[SevenNet-0 (machine-learned potential)] TiV₂RuN₄ (space group P3̄m1): shear modulus (Hill average) = 79.26 GPa, Young's modulus (Hill average) = 219.1 GPa, elastic constant C11 = 470.1 GPa, elastic constant C12 = 243.8 GPa, elastic constant C13 = 209.5 GPa, elastic constant C33 = 522.7 GPa
[PBEsol] SrCo2In2 (space group I4/mmm), on the lattice of SrIr2In2: density of states within about 0.2 eV of the Fermi level = 1.363 states/eV per atom, spin polarisation near the Fermi level = -55.84 %, largest spin moment on one atom = 1.109 μB
[r2SCAN+SOC] Rb3K2AgBi2 (space group R-3m): formation energy = -0.46 eV per atom
[PET-OMat-S (machine-learned potential)] MnIr₃ (space group P4/mmm), (110) biaxial strain, ε = +2.25% (remark: not the ground state): volume = 14.4 Å³ per atom
[HSE06] ScPb (space group Cmcm): volume = 25.1 Å³ per atom
[PET-MAD-S 1.6 (machine-learned potential)] TaRu₃Al₂ (space group P4/mmm) (remark: without LO-TO splitting): highest zone-center phonon = 402 cm⁻¹
[r2SCAN] stannite Cu₂HgGeS₄ (space group I4̄2m), [001], [110] shear strain component = +2.25%: energy relative to the unstrained cell = 1.214 meV/atom, shear stress = 0.866 GPa
[HSE12s] Zn₂Si (space group Fm3̄m), +2% biaxial strain parallel to (001), zero out-of-plane strain (remark: without LO-TO splitting): highest zone-center phonon = 208 cm⁻¹
[r2SCAN+D3(BJ)] AuF₂ (space group Cmce), uniaxial [001] strain of +2% (remark: doubtful): lowest optical phonon at the zone centre (negative if imaginary) = -110.2 cm⁻¹
[rVV10] Sb₄S₄I₃Cl (space group Cm): lowest optical phonon at the zone centre (negative if imaginary) = 21.99 cm⁻¹
[r2SCAN] ilmenite LiNbO₃, [11̄00], [112̄0] shear strain component = +3%: lowest optical phonon at the zone centre (negative if imaginary) = 172.9 cm⁻¹
[HISS] TiRuCoGa (space group F4̄3m), at p = 8 GPa: lowest optical phonon at the zone centre (negative if imaginary) = 253.2 cm⁻¹
[PBEsol] rock-salt CaO (space group Fm-3m), -0.8% biaxial strain in the (111) plane (remark: without LO-TO splitting): highest zone-center phonon = 282 cm⁻¹; vs measured: unstrained CaO (Fm-3m): highest zone-centre phonon = 311 cm⁻¹
[PET-MAD-S 1.6 (machine-learned potential)] K4SeTe (space group P4/mmm): formation energy = -1.28 eV per atom
[DD-r2SCANH] InCdBiCl6 (space group P312): calculated smallest direct gap = 4.896 eV
[MACE-MPA-0 (machine-learned potential)] Zr₂Cu₂Ag₂InAl (space group P4̄m2): shear modulus (Hill average) = 45.28 GPa, Young's modulus (Hill average) = 121.0 GPa, elastic constant C11 = 198.8 GPa, elastic constant C12 = 65.23 GPa, elastic constant C13 = 105.0 GPa, elastic constant C33 = 158.1 GPa